[PBEsol] CoFe2Ni (P4mm, #99), +3% uniaxial strain along [110]: volume = 11.1 Å³ per atom
[PBEsol] BST50 (P4mm, #99): lowest optical phonon at the zone centre (negative if imaginary) = -79.03 cm⁻¹, mean electronic relative permittivity = 6.269, long-wavelength refractive index (mean over directions) = 2.504, birefringence (extraordinary less ordinary index) = -0.092; vs observed: Ba0.5Sr0.5TiO3 (alloy, Pm-3m): electronic permittivity 5.37 (298 K, square of refractive index, film deposited at 0% OMR, refractive index squared); Ba0.5Sr0.5TiO3 (alloy, perovskite, Pm-3m): refractive index 2.19 (film, at 850 nm, average over 800-900 nm, Swanepoel envelope)
[CHGNet 0.3.0 (machine-learned potential)] N2TaTi (P4/mmm, #123), +0.8% biaxial strain in the (001) plane (remark: without LO-TO splitting): highest zone-center phonon = 306 cm⁻¹
[AM05] AsBrFe2 (R-3m, #166), on the lattice of Fe2PBr: magnetic moment = 0.52 μB per atom
[PBE+D3(BJ)] beta-BiI (C2/m), +0.5% uniaxial strain along [100]: calculated smallest direct gap = 0.619 eV; vs observed: BiI (C2/m): band gap 0.12 eV (at 316 K, by angle-resolved photoemission, on a single crystal)
[PBEsol] B2 CoHf (remark: not the ground state): magnetic moment = 0.20 μB per atom
[PET-OMat-S (machine-learned potential)] MnNiPbRh (F-43m, #216): lowest optical phonon at the zone centre (negative if imaginary) = 105.0 cm⁻¹
[PBEsol] sodium orthostannate (P-1, #2), -3% uniaxial strain along [001]: volume = 14.8 Å³ per atom; vs observed: unstrained Na4SnO4 (P-1): volume 15.05 Å³/atom (293 K, diffraction)